Computed values

Within MACE-MPA-0 (machine-learned potential), cubic HfNZr3 (Pm-3m) is found to have a formation enthalpy of -0.70 eV per atom.
Zn8SO7 (P3m1) was studied in HSE06 hybrid DFT, where its ΔE_mix vs. P63mc ZnO and P63mc ZnS equals 51.34 meV/atom.
Within DFT (PBEsol), Ca2HfTaSb4 (P2/m) is found to have a volume per atom of 26.0 A^3/atom.
Within HSE06 hybrid DFT, tetragonal Au5Cu2Hg (I4/mmm) is found to have a density of states N(E) averaged over approximately EF ± 0.4 eV of 0.248 states/eV per atom and a highest Γ-point phonon frequency of the simulation cell of 169.6 cm⁻¹.
triclinic As8Ge4MgZn3 (P1) was studied in HISS, where its electron band mass equals 0.10 m₀.
SrMgAg5 (I-4m2) (+0.75% uniaxial strain along [001]) was studied in r2SCAN meta-GGA, where its density of states N(E) averaged over approximately EF ± 0.2 eV equals 0.370 states/eV per atom, its energy relative to the unstrained structure equals 0.322 meV/atom and its uniaxial stress (tension positive) equals 0.655 GPa.
Within optPBE-vdW, Sr2TiGaN (P4/mmm) is found to have a density of states N(E) averaged over approximately EF ± 0.2 eV of 0.569 states/eV per atom, a spin polarization around the Fermi energy of 46.34 % and a highest spin moment of any atom of 0.820 Bohr magnetons.
CaPdZn (Imma) was studied in PET-OMat-S (machine-learned potential), where its volume per atom equals 19.5 A^3/atom.
Within SevenNet-0 (machine-learned potential), LaAlIn2O6 (R-3) is found to have an arithmetic mean of the Voigt and Reuss shear moduli of 54.15 GPa, a modulus of elasticity (Hill average) of 141.7 GPa, a stiffness matrix element C11 of 232.5 GPa, a stiffness matrix element C12 of 98.59 GPa, a stiffness matrix element C13 of 65.60 GPa and a stiffness matrix element C33 of 194.3 GPa.
Within r2SCAN meta-GGA, HfNbCr4 (F-43m) is found to have a length of lattice vector a of 6.980 angstrom, a crystal density of 9.362 g/cm^3 and a mean nearest-neighbour distance of 2.607 angstrom.
monoclinic MgGeO3 (magnesium metagermanate) (P21/m) (ε_biax = +2.4% in the (001) plane) was studied in HSE06+D3 (remark: without LO-TO splitting), where its highest phonon wavenumber at q = 0 (without LO–TO splitting) equals 854 cm⁻¹. Measurements on unstrained MgGeO3 (R-3) find a highest zone-centre phonon of 719 cm⁻¹ (powder, 293 K, Raman spectroscopy).
tetragonal Cu2FeS4Si (I-42m) was studied in SevenNet-l3i5 (machine-learned potential) (remark: not the ground state), where its volume per atom equals 18.0 A^3/atom.
Within HSE06+BSE, wolframite-type gallium tantalate (+1% strain applied along the [100] axis) is found to have a refractive index n at 589 nm with electron-hole interaction of 2.263.
TiCr3N4 (Pm-3m) was studied in PBEsol+DMFT (remark: not the ground state), where its largest long-lived d-shell local moment in the paramagnetic state equals 2.709 Bohr magnetons and its maximum instantaneous local moment of a d shell equals 2.986 Bohr magnetons.
Heusler TiCo2Al (Fm-3m) was studied in HSE06 hybrid DFT (remark: doubtful), where its density of states N(E) averaged over approximately EF ± 0.2 eV equals 0.207 states/eV per atom, its spin polarization around the Fermi energy equals 93.53 % and its highest spin moment of any atom equals 1.124 Bohr magnetons. In the lab, it shows an ordered moment of 0.35 μB (for Co).
Within WC, β-ZrSi (Cmcm) is found to have a density of states N(E) averaged over approximately EF ± 0.2 eV of 0.291 states/eV per atom.
Within PET-OMAD-S (machine-learned potential), monoclinic MgSeTeZn (Cc) is found to have a formation enthalpy of -0.76 eV per atom.
rhombohedral AgScSe2 (R3m) was studied in r2SCAN meta-GGA, where its computed band gap equals 1.18 eV.
Within SevenNet-0+D3(BJ) (machine-learned potential), monoclinic LaO8Ta2Y (P2) (ε_biax = -2.4% in the (001) plane) is found to have a volume per atom of 12.8 A^3/atom.
Within CHGNet 0.3.0 (machine-learned potential), tetragonal CsH2I4K (I422) (at p = 1.5 GPa) is found to have a lowest ω_opt(Γ) (< 0 if imaginary) of -833.0 cm⁻¹.
trigonal CuF6LiSr (P312) was studied in r2SCAN meta-GGA (remark: doubtful), where its hole effective mass (harmonic mean over directions) equals 5.165 m₀.
Within rMGGAC, Li2Sr2PAs (P-6m2) is found to have a computed band gap of 2.00 eV.
KAgO2 (C2/c) was studied in DFT (PBEsol) (remark: without LO-TO splitting), where its highest phonon wavenumber at q = 0 (without LO–TO splitting) equals 590 cm⁻¹.
Within HSE06 hybrid DFT, orthorhombic Au4Ba2Ga4HfZr (Imm2) is found to have a density of states N(E) averaged over approximately EF ± 0.4 eV of 0.339 states/eV per atom and a ΔE_mix vs. P-6m2 BaHfAu2Ga2 and P-6m2 BaZrAu2Ga2 of -0.082 meV/atom.